Calculated properties

La3IrPt2Zn3 (space group P-62m) / DFT-r2SCAN / ⟨V_Bader⟩(La): 21.2 Å^3 / ⟨V_Bader⟩(Ir): 25.3 Å^3 / ⟨V_Bader⟩(Pt): 27.7 Å^3 / ⟨V_Bader⟩(Zn): 16.6 Å^3
ScZrPt4Si2 (space group Amm2) / DFT-r2SCAN (remark: metallic, and in good metals electrons carry most of the heat) / bulk-to-shear modulus ratio: 2.35 / longitudinal speed of sound: 5.02 km s⁻¹ / transverse acoustic velocity: 2.62 km s⁻¹ / average acoustic velocity: 2.93 km s⁻¹ / Debye temperature θD: 346 K / minimum lattice thermal conductivity: 0.90 W/m·K
InAg5Ca6 (space group No. 65) / DFT-r2SCAN / bulk resistivity times mean free path along the axis where the product is largest: 17.1 ×10⁻¹⁶ Ω m²
Sr2Pd4AgIn3 (space group P-4m2) / DFT-r2SCAN / g(EF): 0.46 per eV per atom
FeBi2SbO8 (space group No. 65) / r²SCAN+U / ⟨q_Bader⟩(Bi): 2.30 e / ⟨q_Bader⟩(Fe): 1.95 e / ⟨q_Bader⟩(Sb): 3.02 e / ⟨q_Bader⟩(O): -1.19 e
Zn3PtCa2 (space group No. 194) / DFT-r2SCAN / stiffness matrix element C11: 105 GPa / stiffness matrix element C12: 47.2 GPa / stiffness matrix element C13: 55.1 GPa / stiffness matrix element C33: 141 GPa / stiffness matrix element C44: 41.7 GPa
Al6Rh5Ru (space group No. 71) / DFT-r2SCAN / reflectivity at 450 nm: 46 % / reflectivity at 550 nm: 48 % / reflectivity at 633 nm: 49 % / reflectivity at 650 nm: 49 %
ZrCrAgS4 (space group No. 8) / DFT-r2SCAN / magnetization M: 0.0 μB/atom
GaS (space group Pnnm) / r²SCAN shifted to the HSE06 gap / refractive index n along [100] at λ = 589 nm: 2.65 / real part of the refractive index for E ∥ b at 589 nm: 2.78 / nc(589 nm): 2.62 [experiment: GaS (P63/mmc): refractive index 2.715 (at 633 nm); GaS (beta, hexagonal layered, P63/mmc): refractive index 2.79 (single crystal, at 570 nm, in the basal plane, 300 K, optical transmission and reflection)]
PuAcNa2Se4 (space group No. 10) / DFT-HSE06 / calculated minimum direct band gap: 2.25 eV
Al4RhY (space group No. 63) / DFT-r2SCAN / stiffness matrix element C11: 187 GPa / stiffness matrix element C12: 46.9 GPa / stiffness matrix element C13: 76.1 GPa / stiffness matrix element C22: 193 GPa / stiffness matrix element C23: 64.8 GPa / stiffness matrix element C33: 143 GPa
Cs3VO10S2 (space group No. 13) / r²SCAN shifted to the HSE06 gap / direct absorption edge (α = 1 μm⁻¹): 5.06 eV / calculated absorption edge offset above Eg: 0.20 eV / direct absorption edge (α = 10 μm⁻¹): 5.11 eV / direct-transition absorption coefficient α(589 nm): 0.00 per μm / η_max of an ideal 0.5 μm thick solar cell (direct transitions only): 0.0 %
MoLa2O6 (space group No. 14) / r²SCAN shifted to the HSE06 gap / zero-frequency electronic refractive index: 2.17 / ion-clamped dielectric constant: 4.72 / RI at 589 nm: 2.25 / birefringence Δn at long wavelengths: 0.064 / birefringence at a wavelength of 589 nm: 0.074 / reciprocal dispersive power: 19
C2H9Cl2NNiO4 (space group P21) / r²SCAN+U+rVV10 / local magnetic moment on Ni: 1.71 μ_B
Ni8Sb (space group I4/mmm) / DFT-r2SCAN / EFG Vzz (Sb): -0.66 ×10²¹ V/m² / antimony electric field gradient (EFG) asymmetry parameter: 0.00 / unsigned quadrupole coupling constant (QCC) of Sb: 8.65 MHz / highest zero-field quadrupole resonance frequency of the Sb nuclei: 2.60 MHz
Pd9FeZr2 (space group No. 123) / DFT-r2SCAN / EFG Vzz (Zr): -0.05 ×10²¹ V/m² / zirconium electric field gradient (EFG) asymmetry parameter: 0.33 / unsigned quadrupole coupling constant (QCC) of Zr: 0.216 MHz / highest zero-field quadrupole resonance frequency of the Zr nuclei: 0.063 MHz / EFG Vzz (Fe): -0.62 ×10²¹ V/m² / iron electric field gradient (EFG) asymmetry parameter: 0.27
CrSbS3 (space group P21/m) / r²SCAN+rVV10 / me* at 13° from a: 0.62 m_0 / electron effective mass along the b axis: 0.76 m_0 / effective mass of electrons at an angle of 13° to the normal of the ab plane: 0.99 m_0
YbFe(OH)2Cl2 (space group Cm) / r²SCAN+U+rVV10 / magnitude of the Fe spin magnetic moment with spin-orbit coupling: 3.43 μ_B / spin contribution to the total magnetic moment with SOC: 3.95 μB per formula unit
Na2AuF8 (space group C2/m) / DFT-r2SCAN / magnetization M: 0.1 μB/atom
K2RbGeF8 (space group No. 10) / DFT-r2SCAN / Ge–F nearest-neighbor distance: 1.80 Å / nearest-neighbour spacing d(F–F): 1.94 Å / K–F nearest-neighbor distance: 2.59 Å / Rb–F nearest-neighbor distance: 2.93 Å
Al5Ni4Co (space group No. 123) / DFT-r2SCAN / spontaneous magnetization: 0.064 T / DOS spin polarization at EF: 8 %
CaSr2Te3 (space group No. 71) / r²SCAN+rVV10 / Ca–Te nearest-neighbor distance: 3.21 Å / Sr–Te nearest-neighbor distance: 3.29 Å
AlZn3Zr2 (space group No. 25) / DFT-r2SCAN / perceptual lightness L*: 75 / CIELAB a* (+ red, − green): -1 / b* (CIELAB color): 7 / chroma in the CIE L*a*b* colour space: 7
BaGeAs2 (space group I-42d) / r²SCAN+rVV10 / calculated minimum direct band gap: 0.72 eV